Computed values

Within HSE06, MgZn5S4Te2 in R3 is found to have a calculated E_g^dir of 2.549 eV.
Within HSE06, Al5NPAs3 in R3m, no. 160 (at 6 GPa) is found to have a calculated E_g^dir of 0.713 eV.
Within r²SCAN, Al6AsSb5 in Pmm2 is found to have a calculated E_g^dir of 1.188 eV.
CsClF6 in R-3, no. 148 was studied in LDA, where its calculated E_g^dir equals 3.410 eV.
Ba2CuInO3S in P4/nmm, no. 129 was studied in HSE06, where its calculated E_g^dir equals 1.734 eV and its median ħω of optical transitions equals 8.056 eV.
Within DD-r2SCANH, Pb3SeO6 in R-3 is found to have a calculated E_g^dir of 3.492 eV.
Within HSE06, ordered GeSe0.5Te0.5 in Cm, no. 8 is found to have a calculated E_g^dir of 1.260 eV.
Bi2In2Sb2Se9 in C2/m, no. 12 was studied in rev-vdW-DF2, where its calculated E_g^dir equals 0.385 eV.
C2H12F6N6Ti in C2/m (-1.2% biaxial strain in the (001) plane) was studied in evGW@r2SCAN, where its calculated E_g^dir equals 8.704 eV.
KTe in Pbam, no. 55 was studied in HSE06, where its calculated E_g^dir equals 1.593 eV.
chalcopyrite AgAlSe2 in I-42d, no. 122 (uniaxial [110] strain of +0.8%) was studied in HSE06, where its calculated E_g^dir equals 2.346 eV, its median ħω of optical transitions equals 6.607 eV, its E_strain equals 0.250 meV per atom and its uniaxial stress (tension positive) equals 0.448 GPa. In the lab, unstrained AgAlSe2 (I-42d) shows a band gap of 2.55 eV.
La2Y3LuO9 in P3m1, no. 156 was studied in HSE06@PBE, where its calculated E_g^dir equals 5.777 eV.
Within WC, HgWO4 in I4_1/a, no. 88 is found to have a calculated E_g^dir of 2.167 eV.
Within HSE06, Mg2RuH6 in Fm-3m (-1% uniaxial strain along [111]) is found to have a calculated E_g^dir of 4.569 eV, an E_strain of 0.393 meV per atom and a uniaxial stress (tension positive) of -1.426 GPa.
Sn2TiO4 in P42/mbc (+4.5% biaxial strain in the (001) plane, other dimensions held) was studied in optPBE-vdW, where its calculated E_g^dir equals 1.370 eV. Measurements on Sn2TiO4 (P42/mbc) find an optical gap of 1.5 eV (roughly, the onset of the photovoltage, at an unstated temperature, by surface photovoltage spectroscopy, on a powder).
Within r2SCAN+D3(BJ), HfSeTe in Immm (at 4.5 GPa) is found to have a calculated E_g^dir of 0.603 eV.
Within rVV10, C14H16Cl2N2O6 in P-1, no. 2 (at 0.5 GPa) is found to have a calculated E_g^dir of 1.409 eV.
Within LDA, ZrMo2O8 in P-3m1, no. 164 (at 1.5 GPa) is found to have a calculated E_g^dir of 3.104 eV.
C6H12N2O4 in P-1, no. 2 (at 1 GPa) was studied in r²SCAN, where its calculated E_g^dir equals 3.554 eV.
Within HSE06+D3(BJ), C4HClN2S2 in P21/c (at 1.5 GPa) is found to have a calculated E_g^dir of 2.286 eV.
Within HSE06, CsCuF6 in R-3, no. 148 (remark: doubtful: the cell may not be fully relaxed) is found to have a calculated E_g^dir of 2.977 eV.
Within r²SCAN, SrHgGeSe4 in Ama2, no. 40 (at 3 GPa) is found to have a calculated E_g^dir of 1.345 eV. In the lab, SrHgGeSe4 (Ama2) at ambient pressure shows a band gap of 2.42 eV (powder).
Within HSE06, Ge3ZrO8 in P-42m (on the lattice of Hf3ZrO8) is found to have a calculated E_g^dir of 1.419 eV.
Within HSE06, Y2SiCrO8 in I-4, no. 82 (at 6 GPa) is found to have a calculated E_g^dir of 2.153 eV and a median ħω of optical transitions of 7.358 eV.
rock-salt SnTe in Fm-3m (-0.8% uniaxial strain along [001]) was studied in HSE12, where its calculated E_g^dir equals 0.274 eV, its E_strain equals 0.835 meV per atom and its uniaxial stress (tension positive) equals -1.101 GPa. As measured, unstrained SnTe (Fm-3m) has a band gap of 0.2 eV.
Within r²SCAN, AuTlI4 in C2/m, no. 12 (at 2 GPa) is found to have a calculated E_g^dir of 0.435 eV.
In2TaPO8 in Cmmm (at 6 GPa) was studied in r2SCAN+rVV10, where its calculated E_g^dir equals 1.962 eV.
LiBSe2 in I-42d, no. 122 (uniaxial [001] strain of -0.5%) was studied in PBEsol, where its calculated E_g^dir equals 1.801 eV.
Within HSE06, Li2MoTe4 in I-42m, no. 121 is found to have a calculated E_g^dir of 1.167 eV.
SrCaS2O8 in R-3, no. 148 (+1.6% uniaxial deformation along [0001], cell otherwise fixed) was studied in PBEsol, where its calculated E_g^dir equals 5.996 eV.
Pb2SnO4 in I4/mmm, no. 139 (at 3 GPa) was studied in B3LYP, where its calculated E_g^dir equals 3.607 eV and its median ħω of optical transitions equals 7.317 eV.
Within TASK, CsRbLi2GeO4 in P-1, no. 2 (constrained to the CsRbLi2SiO4 lattice) is found to have a calculated E_g^dir of 6.419 eV.